crystal & space group & case & functional & remark & result & experiment \\
\hline
matlockite PbFCl & - & (100) slab, 4.1 Å thick film & DFT (PBE) & - & VBM depth below vacuum 7.2 eV & - \\
barium metaplumbate & No. 74 & - & r2SCAN meta-GGA & - & volume 16 Å3/atom & volume = 15.44 Å³/atom (diffraction) \\
MoTaTe4 & P-6m2 & neutral Te vacancy (next to 3 Mo), 24-atom cell & revPBE & doubtful: the cells may differ in a second way, such as a distortion that only some of them made, so their differences needn't come from the stated change & density of states N(E) averaged over approximately E$_{F}$ ± 0.4 eV 0.564 states/eV per atom & - \\
BaAgBi & No. 194 & substitutional potassium on the barium site (K$_{Ba}$), 1-in-8 replacement & r2SCAN meta-GGA & - & substitution energy 1.6 eV & - \\
sodium & No. 223 & (001) slab, 14.1 Å thick film & PW91 & doubtful: it includes the strain energy of another functional's geometry & surface formation energy 0.2 J/m2 & Na (Im-3m): mean surface energy = 0.28 J/m² \\
Sn2GeCSi4O16 & C2 & - & MACE-MPA-0 (machine-learned potential) & - & bulk modulus K 24 GPa & - \\
Ga$_{3}$PSb$_{2}$ & No. 156 & substitutional sulfur on the phosphorus site (S$_{P}$) (site 1 of 2), 1-in-6 replacement & PET-OMat-S+D3(BJ) (machine-learned potential) & - & substitution energy -0.2 eV & - \\
NiCuAl & No. 44 & (110) slab, 10.5 Å thick film & DFT (PBE) & - & workfunction 4.8 eV & - \\
palladium & No. 225 & substitutional platinum atom (Pt$_{Pd}$), 1-in-27 replacement & optB86b-vdW & doubtful & density of states N(E) averaged over approximately E$_{F}$ ± 0.4 eV 1.565 states/eV per atom & - \\
anatase titanium dioxide & - & (100) slab, 5.7 Å thick film & DFT (PBE) & - & VBM depth below vacuum 6.9 eV & TiO2 (anatase, I41/amd): ionisation energy = 7.3 eV (valence band maximum relative to vacuum) \\
trigonal barium disilicide & - & (11-20) slab, 8.2 Å thick film & r2SCAN meta-GGA & - & workfunction 3.0 eV & - \\
ScInGa2O6 & R3 & - & vdW-DF-cx & - & enthalpy of formation -2.4 eV per atom & - \\
TaNbN$_{2}$ & No. 174 & - & r2SCAN+rVV10 & - & density of states N(E) averaged over approximately E$_{F}$ ± 0.4 eV 0.117 states/eV per atom & - \\
Ba$_{2}$ZrSnO$_{6}$ & No. 225 & substitutional antimony on the tin site (Sb$_{Sn}$), 1-in-4 replacement & r2SCAN meta-GGA & doubtful & net spin magnetization integrated over the cell 0.407 μB; largest local spin magnetic moment μ$_{spin}$ 0.072 μB & - \\
VCoAg & No. 44 & (100) slab, 7.4 Å thick film & DFT (PBE) & doubtful & workfunction 4.1 eV & - \\
HfMoSi & No. 62 & (010) slab, 6.9 Å thick film & DFT (PBE) & doubtful: it includes the strain energy of another functional's geometry & surface formation energy 2.6 J/m2 & - \\
AlCu & Pmmn & - & DFT (PBE) & - & lattice constant a 2.882 Å; b 3.691 Å; unit-cell parameter c 5.180 Å; density 5.457 g/cc; average nearest-neighbor distance ⟨d$_{NN}$⟩ 2.539 Å; minimum nearest-neighbour distance 2.539 Å & AlCu (η, C2/m): density = 5.31 g/cm³ \\
Ti3NbN4 & I4/mmm & (100) surface, 8.6 Å film & DFT (PBE) & - & average nearest-neighbor distance ⟨d$_{NN}$⟩ 2.082 Å; height difference between the highest and lowest nuclei in the film 6.687 Å; minimum nearest-neighbour distance 2.011 Å & - \\
PdNiSi$_{2}$ & - & slab cut parallel to the (010) plane, approximately 12 Å thick, indexed in the ordered unit cell, with Ir on the outermost Pd sites & DFT (PBEsol) & - & calculated energy gap 0.0 eV & - \\
LiCaP & No. 189 & (10-10) slab, 18.0 Å thick film & r2SCAN meta-GGA & - & conduction band minimum below the vacuum level 1.6 eV & - \\
HfTiN$_{2}$ & No. 123 & (110) slab, 11.1 Å thick film & DFT (PBE) & - & workfunction 2.4 eV & - \\
3R-tungsten disulfide & No. 160 & two-dimensional structure, 5-layer stack & rev-vdW-DF2 & doubtful & conduction band minimum below the vacuum level 4.1 eV & - \\
SrAg$_{2}$Sn$_{2}$ & No. 139 & neutral tin vacancy (V$_{Sn}$), 25-atom simulation cell & DFT (PBE) & - & density of states N(E) averaged over approximately E$_{F}$ ± 0.4 eV 0.464 states/eV per atom & - \\
In$_{3}$AlP$_{2}$As$_{2}$ & No. 6 & - & DFT (PBE) & - & density 4.589 g/cc; average nearest-neighbor distance ⟨d$_{NN}$⟩ 2.507 Å; lattice constant a 6.909 Å; b 4.204 Å; unit-cell parameter c 7.265 Å; conventional unit cell angle β 90.10 degrees & - \\